{"formula": "WS2", "sg": "P-6m2", "case": "+0.75% biaxial strain in the (0001) plane", "measured": "WS2 (P-6m2): optical gap = 2.02 eV (film, 1 layer, photoluminescence band centre)", "xc": "LC-ωPBE", "theoretical band gap [eV]": 5.60}
{"formula": "Co2Ni2Cu3", "sg": "Imm2", "case": "-1.5% uniaxial strain along [001], other dimensions held", "xc": "HSE06", "remark": "doubtful: the run may have ended in a false, metastable or unconverged electronic or spin state", "density of states within about 0.2 eV of the Fermi level [states/eV per atom]": 0.337, "spin polarisation near the Fermi level [%]": -32.83, "largest spin moment on one atom [μB]": 2.240}
{"formula": "monoclinic Au₂Co₂TeO₆", "sg": "C2/m", "case": "+1.5% biaxial strain parallel to (010)", "xc": "PBEsol+DMFT", "largest lasting moment of a d shell in the paramagnet [μB]": 2.876, "largest instantaneous moment of a d shell [μB]": 2.901}
{"formula": "tetragonal Hf₂Ir₂Co₂InZn", "sg": "P4̄m2", "xc": "PET-OMat-S (machine-learned potential)", "lowest optical phonon at the zone centre (negative if imaginary) [cm⁻¹]": 77.74}
{"formula": "rhombohedral Pd₂CuSn₄", "sg": "R3̄m", "case": "(112̄0)-plane biaxial strain: +3%, cell clamped out of plane", "xc": "HSE06", "density of states within about 0.2 eV of the Fermi level [states/eV per atom]": 0.307, "energy relative to the unstrained cell [meV/atom]": 20.91, "mean in-plane stress, positive in tension [GPa]": 4.956}
{"formula": "orthorhombic SrV₂O₅", "sg": "Pmmn", "xc": "PBEsol", "bulk modulus [GPa]": 68}
{"formula": "orthorhombic La₃Ni₂Ge₂", "sg": "Immm", "xc": "HSE03+SOC", "density of states within about 0.2 eV of the Fermi level [states/eV per atom]": 0.633}
{"formula": "Mg3Be4S3Te4", "sg": "R3m", "xc": "r2SCAN", "remark": "doubtful", "electron effective mass [m_e]": 0.41}
{"formula": "trigonal Zr₃TiBi₄", "sg": "P3m1", "xc": "LDA+SOC", "theoretical band gap [eV]": 0.00}
{"formula": "orthorhombic MnRhNiIn", "sg": "Pmmm", "xc": "SevenNet-0 (machine-learned potential)", "formation energy [eV/atom]": -0.22}
{"formula": "tetragonal Nb₂MoCu", "sg": "P4/mmm", "xc": "HSE12s", "theoretical band gap [eV]": 0.00}
{"formula": "tetragonal Ag₄Ge", "sg": "P4/nbm", "xc": "PBEsol", "formation energy [eV/atom]": 0.13}
{"formula": "monoclinic Ag₂HgSiSeTe₃", "sg": "Cm", "xc": "PET-MAD-S 1.6+D3(BJ) (machine-learned potential)", "bulk modulus [GPa]": 38}
{"formula": "argentous fluoride", "case": "nanosheet, strained +1% along both in-plane axes", "xc": "AM05", "electron affinity [eV]": 5.82}
{"formula": "tetragonal Zr₄Ti₄Ag₃Au", "sg": "I4mm", "xc": "r2SCAN+SOC", "density of states within about 0.4 eV of the Fermi level [states/eV per atom]": 0.800}
{"formula": "Pt2Pb5", "sg": "R-3m", "xc": "HSE06", "bulk modulus [GPa]": 67}
{"formula": "monoclinic C₁₆H₁₀ZnN₄S₄", "sg": "C2", "case": "+1% biaxial strain parallel to (010)", "xc": "r2SCAN+D3(BJ)-ATM", "remark": "doubtful", "electron effective mass [m_e]": 2.61}
{"formula": "orthorhombic InB₃AsSb₃", "sg": "Pmm2", "xc": "r2SCAN", "density [g/cm³]": 5.578, "mean distance to the nearest neighbour [Å]": 2.314, "lattice constant a [Å]": 3.481, "lattice constant b [Å]": 3.521, "lattice constant c [Å]": 14.27, "mean distance from the B site to its 4 nearest neighbours [Å]": 2.196}
{"formula": "HfNb5VN7", "sg": "I4mm", "xc": "MACE-MPA-0 (machine-learned potential)", "elastic constant C44 [GPa]": 60.34, "Poisson's ratio (Hill average)": 0.348, "longitudinal speed of sound in a polycrystal [km/s]": 7.022, "transverse speed of sound in a polycrystal [km/s]": 3.387, "elastic Debye temperature [K]": 511.6}
{"formula": "orthorhombic V₂Cu", "sg": "Fmmm", "xc": "HSE06", "remark": "doubtful: it includes the strain energy of another functional's geometry", "formation energy [eV/atom]": 0.02}
{"formula": "tetragonal ScPTe", "sg": "P4/nmm", "xc": "LDA", "formation energy [eV/atom]": -1.06}
{"formula": "Al4Si2SeS", "sg": "C2", "xc": "HSE06", "lattice constant a [Å]": 7.945, "lattice constant b [Å]": 11.38, "lattice constant c [Å]": 5.618, "density [g/cm³]": 2.543, "mean distance to the nearest neighbour [Å]": 2.423}
{"formula": "Cu2CrSe4", "sg": "Aem2", "xc": "rev-vdW-DF2", "magnetic moment [μB/atom]": 0.12}
{"formula": "tetragonal digallium pentatelluride", "sg": "I4/m", "case": "sheared by +2.25% between the [001] and [100] axes", "measured": "Ga2Te5 (I4/m): smallest direct gap = 1.36 eV (film, optical absorption corrected for scattering)", "xc": "RS-DDH", "theoretical band gap [eV]": 1.43}